| Compound | Symmetry | System | Functional | Remark | Result | expt. |
|---|---|---|---|---|---|---|
| Co10SiGe | C2/m | - | r2SCAN+rVV10 | - | magnetic moment 1.38 Bohr magnetons per atom | - |
| Al2SiS | I-42d, #122 | -1% uniaxial strain along [100] | r2SCAN | without LO-TO splitting | ω_max(Γ) 480 cm^-1 | - |
| CdMnSr2O2Se2 | Cm, #8 | on the lattice of Sr2MnZnO2Se2 | PBEsol | - | magnetic moment 0.00 Bohr magnetons per atom | - |
| Ni-Au-Ag compound Ni2AuAg3 | P4/mmm, #123 | - | EAM (force field) | - | lowest zone-center optical phonon frequency (negative if imaginary) 57.74 cm^-1 | - |
| Li-Mg-La-Pd compound Li3MgLa2Pd4 | C222, #21 | - | optB88-vdW | - | atomic volume 20.2 Å^3/atom | - |
| francium silver copper selenide (FrAgCu2Se2) | C2/m, #12 | -1% biaxial strain in the (010) plane | PBEsol | - | lowest zone-center optical phonon frequency (negative if imaginary) 45.02 cm^-1; relative permittivity ε_r (electronic contribution, averaged over directions) 5.647; n_avg (long-wavelength limit, mean over directions) 2.376 | - |
| inverse Heusler Fe2CoSi | F-43m | -0.75% biaxial strain in the (001) plane | HISS | - | calculated bandgap energy 0.00 eV | - |
| titanium telluride (Ti2Te3) | R-3m, #166 | - | r2SCAN+rVV10 | - | magnetic moment 0.40 Bohr magnetons per atom | - |
| VNi2Zn | P4/mmm | - | MACE-MPA-0 (machine-learned potential) | - | formation enthalpy -0.23 eV per atom | - |
| Ti-Au-Ag compound Ti4AuAg | P4/mmm, #123 | - | EAM (force field) | doubtful: it relaxed to a cell whose proportions differ from the given one's by over 8% | lowest zone-center optical phonon frequency (negative if imaginary) 52.32 cm^-1 | - |
| Mo-Ru-Al compound Mo3Ru4Al | Cmmm, #65 | - | SevenNet-0 (machine-learned potential) | - | isotropic shear modulus μ (Hill approximation) 30.01 GPa; aggregate Young's modulus Y (VRH) 86.80 GPa; Voigt-Reuss-Hill Poisson ratio ν_VRH 0.446; polycrystalline longitudinal sound velocity 5.538 km s⁻¹; polycrystalline transverse sound velocity 1.725 km s⁻¹; Debye temperature from elastic wave velocities 238.2 K | - |
| beta-zirconium monosilicide | Cmcm, #63 | - | r2SCAN | - | atomic volume 17.6 Å^3/atom | volume = 17.49 Å³/atom (diffraction) |
| ordered Mg0.5Zn0.5S | R-3m, #166 | - | HSE06 | - | mass density 2.765 g/cm3; average nearest-neighbor distance 2.248 Å; unit-cell edge length a 3.957 Å; c lattice constant 20.43 Å; average distance from the Zn site to its 2 nearest neighbors 2.124 Å | - |
| Ga4PAs2Sb | Pmm2 | on the lattice of In4PAs2Sb | HSE06 | - | calculated bandgap energy 0.00 eV | - |
| GaCu2BTe2Se2 | C2, #5 | - | r2SCAN | - | average electron effective mass 0.23 m0 | - |
| GaN (gallium(III) nitride) | - | +1.5% shear strain between [0001] and [1-100] | PBEsol | - | elastic strain energy 0.735 meV atom⁻¹; shearing stress (τ) 1.382 GPa | - |
| ordered GaSe0.5S0.5 | P1, #1 | - | r2SCAN+D3(BJ) | - | maximum phonon frequency at Γ (simulation cell) 343.0 cm^-1; formation energy referenced to the R-3m phases of GaS and GaSe 3.869 meV atom⁻¹ | - |
| PbCl2F | I4/mmm, #139 | - | vdW-DF | - | calculated bandgap energy 0.20 eV | - |
| Pb5C2Ge3 | Cm, #8 | - | SOGGA | - | calculated bandgap energy 0.00 eV | - |
| L12 TiAl3 | Pm-3m | - | BEEF-vdW | - | electronic density of states near the Fermi level (within about 0.4 eV) 0.572 states/eV per atom | - |
| HfPdCuIn | F-43m | - | TPSS | - | electronic density of states near the Fermi level (within about 0.2 eV) 0.382 states/eV per atom; average Fermi velocity 5.129 10⁵ m/s | - |
| Sr2CAs2ClBr | Cm, #8 | - | PBEsol | doubtful | static relative permittivity 12.2 | - |
| lithium gold hydride (LiAuH2) | R-3m, #166 | - | PBEsol on HSE06 bands + SOC | - | hole mobility along the stress direction at room temperature 133.9 cm² V⁻¹ s⁻¹ | - |
| FeB-type titanium monosilicide | Pnma, #62 | +3.38% shear strain between [100] and [010] | LDA | - | electronic density of states near the Fermi level (within about 0.2 eV) 0.319 states/eV per atom; elastic strain energy 8.414 meV atom⁻¹; shearing stress (τ) 5.614 GPa | - |